{"formula": "chalcopyrite ZnGeAs2", "xc": "PET-MAD-S 1.6 (machine-learned potential)", "mean atomic volume [Å3/atom]": 23, "experiment": "volume 22.40 Å³/atom (diffraction)"}
{"formula": "RuNiSn4", "sg": "R-3m", "xc": "r2SCAN meta-GGA", "mean atomic volume [Å3/atom]": 21}
{"formula": "Al1 Ga2 Ge1", "sg": "P4/mmm", "xc": "DFT (PBEsol)", "mean atomic volume [Å3/atom]": 18}
{"formula": "Hg3 N4 W1", "sg": "I-42m", "xc": "PET-OMAD-S (machine-learned potential)", "mean atomic volume [Å3/atom]": 16}
{"formula": "Ba1 La1 S1 Te1", "sg": "C2/m", "xc": "HSE06 hybrid DFT", "mean atomic volume [Å3/atom]": 33}
{"formula": "Br6 Ca1 Cs2 Mn1", "sg": "P-3m1", "xc": "PET-OMat-S (machine-learned potential)", "mean atomic volume [Å3/atom]": 38}
{"formula": "Ag1 I6 In1 Na1 Y1", "sg": "R3", "xc": "DFT-LDA", "mean atomic volume [Å3/atom]": 36}
{"formula": "HfFeGa5", "sg": "P4/mmm", "case": "-1.2% uniaxial strain along [100]", "xc": "HSE06 hybrid DFT", "mean atomic volume [Å3/atom]": 16}
{"formula": "In4GaAs5", "sg": "I-4", "xc": "r²SCAN+SOC", "mean atomic volume [Å3/atom]": 27}
{"formula": "Ca1 F8 Hg3", "sg": "Pm-3m", "xc": "DFT-LDA", "mean atomic volume [Å3/atom]": 13}
{"formula": "Sr3Y4O9", "sg": "R3", "xc": "HSE06 hybrid DFT", "mean atomic volume [Å3/atom]": 16}
{"formula": "Al2 As2 In3 P3", "sg": "Imm2", "xc": "HSE06 hybrid DFT", "mean atomic volume [Å3/atom]": 24}
{"formula": "C1 Ir1 V2", "sg": "R3m", "xc": "SOGGA", "mean atomic volume [Å3/atom]": 11}
{"formula": "Nb1 Ta2", "sg": "I4/mmm", "xc": "HSE06 hybrid DFT", "mean atomic volume [Å3/atom]": 18}
{"formula": "Lu1 N1 O2 Ti1", "sg": "I212121", "xc": "DFT (PBEsol)", "mean atomic volume [Å3/atom]": 11}
{"formula": "Co3 Si1", "sg": "P63/mmc", "case": "uniaxial [0001] strain of +1.2%", "xc": "PET-MAD-S 1.6 (machine-learned potential)", "mean atomic volume [Å3/atom]": 10}
{"formula": "Ca1 Cl2", "sg": "Fm-3m", "xc": "DFT (PBEsol)", "mean atomic volume [Å3/atom]": 24, "experiment": "Ca1 Cl2 (Pnnm): volume 28.09 Å³/atom (diffraction)"}
{"formula": "Al5 As2 P2 Sb1", "sg": "R3m", "xc": "optB88-vdW", "mean atomic volume [Å3/atom]": 24}
{"formula": "Ge1 Mo2 Si3", "sg": "P4/nmm", "xc": "DFT (PBEsol)", "mean atomic volume [Å3/atom]": 14}
{"formula": "Ca1 Cd1 Cu4 O6", "sg": "Pmm2", "xc": "HSE06 hybrid DFT", "mean atomic volume [Å3/atom]": 12}
{"formula": "Au1 C4 Cu1 Rb2", "sg": "Pmmm", "xc": "MS1", "mean atomic volume [Å3/atom]": 27}
{"formula": "S4 Te1 Zn5", "sg": "I-4m2", "xc": "rev-vdW-DF2", "mean atomic volume [Å3/atom]": 22}
{"formula": "NaIn3", "sg": "I4/mmm", "xc": "r²SCAN+rVV10", "mean atomic volume [Å3/atom]": 25}
{"formula": "SbSBr", "sg": "C2/m", "case": "at 4 GPa", "xc": "r²SCAN+D3(BJ)", "mean atomic volume [Å3/atom]": 24, "experiment": "SbSBr (Pnma) at ambient pressure: volume 26.01 Å³/atom (diffraction)"}